When Cu3SbP2Cl2 [Fmm2, orthorhombic] is calculated with PET-OMAD-S (machine-learned potential), the mean atomic volume is 19.3 Å^3/atom.

When AlB5P6 [Amm2, orthorhombic] (at 1.5 GPa) is calculated with PBE+D3(BJ), the mean density of states in a window of roughly ±0.4 eV centred on E_F is 0.078 states/eV per atom.

We ran DFT (PBE) on Ga3Al2N5 [I-4m2] (+2% uniaxial strain along [100]) and found that its mean atomic volume is 11.4 Å^3/atom.

We ran GLLB-SC on MgGeO3 [Cm] (-0.5% uniaxial strain along [100]) and found that its theoretical bandgap is 2.42 eV. Experimentally, unstrained MgGeO3 (Pbca) has an optical gap of 5.68 eV (polycrystal, 295 K, diffuse reflectance).

When WMo3S8 [Pmm2] is calculated with SCAN, the directionally averaged hole effective mass (harmonic mean) is 0.715 m_0.

When ordered InSe0.5S0.5 [Pmn21, orthorhombic] (biaxially strained by +1.6% in the (001) plane) is calculated with GW (G₀W₀@PBE), the theoretical smallest valence-to-conduction band gap at the same k-point is 2.219 eV.

When Ge [Ia-3, cubic] (biaxially strained by +1.5% in the (110) plane) is calculated with r2SCAN meta-GGA, the mean atomic volume is 21.6 Å^3/atom. Measurements on unstrained Ge (Fd-3m) find a volume of 22.63 Å³/atom (diffraction).

When a 2D sheet of ScBCO (using the GaBCO cell parameters) is calculated with DFT (PBEsol) (remark: doubtful), the CBM depth below vacuum is 4.80 eV.